Calculated properties

formula	symmetry	system	experiment	functional	remark	result
Pb<sub>2</sub>Pd	I4/mcm, no. 140	(101) facet, 11.3 Å thin film	-	DFT (PBE)	-	average nearest-neighbor distance 2.897 Å; distance between the top and bottom atomic planes of the slab 9.666 Å; minimum interatomic distance 2.788 Å
low cristobalite (silicon dioxide)	-	(001) facet, 7.1 Å thin film	SiO2 (amorphous): ionisation energy = 9.4 eV	HSE06@PBE	-	IP 9.50 eV
4H-carborundum	-	-	band gap = 3.23 eV (4H, indirect)	LAK	-	calculated maximum gap around the Fermi energy 3.053 eV; calculated E<sub>gap</sub> (HOMO-LUMO) 3.053 eV
HfZrCrN3	P3m1	neutral Cr-on-Zr antisite, 36-atom cell, from the pure elements	-	DFT (r2SCAN)	doubtful: it includes the strain energy of another functional's geometry	defect formation energy 2.55 eV
W2MoS3Se3	-	sheet	-	DFT (PBEsol)	doubtful	IP 5.36 eV
In<sub>2</sub>TeSe	R3m, no. 160	-	-	HSE06@PBE	doubtful: the gap is so narrow that the bands may be crossed or inverted	calculated band-gap energy 0.12 eV
manganese silicon nitride (MnSiN<sub>2</sub>)	Pna2<sub>1</sub>, no. 33	Ga dopant on a Si site (Ga<sub>Si</sub>), 1 out of 8	-	DFT (PBEsol)	doubtful	M<sub>tot</sub> per cell 0.061 Bohr magnetons; maximum spin magnetic moment on a single atom 3.899 Bohr magnetons
AuSrSi<sub>3</sub>	I4mm, no. 107	Ag dopant on an Au site (Ag<sub>Au</sub>), 1 out of 5	-	DFT (PBEsol)	-	N(E) within ~0.4 eV of E<sub>F</sub> 0.270 states/eV per atom
AuCu3-type Sn<sub>3</sub>Y	-	(111) facet, 5.4 Å thin film	-	WC	-	WF 3.98 eV
CsLaZnTe3	Cmcm	Al substituting for Zn, 16.7% Al	-	DFT (PBE)	-	a 4.651 Å; b-axis length 17.22 Å; length of lattice vector c 12.26 Å; mean distance between the dopant and its 4 nearest neighbours 2.706 Å; volume change per atom 0.949 %
Bi<sub>2</sub>Sb<sub>2</sub>Se<sub>3</sub>Te<sub>3</sub>	Cm, no. 8	neutral H in an interstitial position (H<sub>i</sub>), 30 atoms per supercell	-	PBE+D3(BJ)	-	largest displacement of a host atom 0.225 Å
wurtzite aluminium nitride	-	(11-20) facet, 9.4 Å thin film	AlN (P63mc): electron affinity = 1.9 eV	vdW-DF-cx	-	electron affinity 2.88 eV
α-cristobalite GeO2	P41212	-	GeO2 (rutile, P42/mnm): band gap = 4.68 eV	RPBE	-	calculated band-gap energy 2.87 eV
AlGaN<sub>2</sub>	Cm, no. 8	(010) facet, 7.9 Å thin film	-	DFT (PBEsol)	-	electron affinity 3.57 eV
Zr<sub>2</sub>TiHfO<sub>8</sub>	P-1, no. 2	-	-	DFT-LDA	doubtful: the cell and its end members may not have kept one structure	enthalpy of mixing ΔH<sub>mix</sub> from the P21/c end members HfZrO<sub>4</sub> and TiZrO<sub>4</sub> 8.517 meV atom⁻¹
beta-mercuric sulfide	F-43m, no. 216	(110) facet, 4.2 Å thin film	HgS (F-43m): optical gap = 0.54 eV (film, absorption edge from transmission and reflection)	PBEsol+D3(BJ)	-	calculated band-gap energy 1.57 eV
PdCoFe<sub>2</sub>	P4/mmm, no. 123	(110) facet, 7.6 Å thin film	-	DFT (PBEsol)	-	total magnetic moment per atom 1.95 Bohr magnetons per atom
PtMg<sub>2</sub>Si	-	slab cut parallel to the (10-10) plane, roughly 7 angstroms thick, using the ordered phase's crystallographic axes	-	AM05	-	N(E) within ~0.2 eV of E<sub>F</sub> 0.456 states/eV per atom
NiPdCo	P3m1, no. 156	-	-	DFT (r2SCAN)	-	total magnetic moment per atom 1.01 Bohr magnetons per atom
AgScGe	P31m, no. 157	Ga dopant on a Ge site (Ga<sub>Ge</sub>) (next to 6 Ag and 3 Sc), 1 out of 18	-	DFT (PBEsol)	-	N(E) within ~0.4 eV of E<sub>F</sub> 0.270 states/eV per atom
PbCdI4	R-3m	neutral cadmium vacancy (V_Cd), 24-atom cell, from the pure elements	-	PBE+D3(BJ)	-	defect formation energy 3.38 eV
NiFe	P-6m2, no. 187	(11-20) facet, 7.6 Å thin film	-	DFT (PBE)	-	N(E) within ~0.2 eV of E<sub>F</sub> 1.103 states/eV per atom; DOS spin polarization near E<sub>F</sub> -66.07 %; maximum spin magnetic moment on a single atom 2.949 Bohr magnetons
anti-CdCl2-type yttrium hypocarbide	-	(11-20) facet, 5.4 Å thin film	-	DFT-LDA	doubtful: it includes the strain energy of another functional's geometry	surface energy 1.55 J m-2
VSiC<sub>2</sub>	P3m1, no. 156	(11-20) facet, 7.8 Å thin film	-	DFT (PBEsol)	-	WF 4.43 eV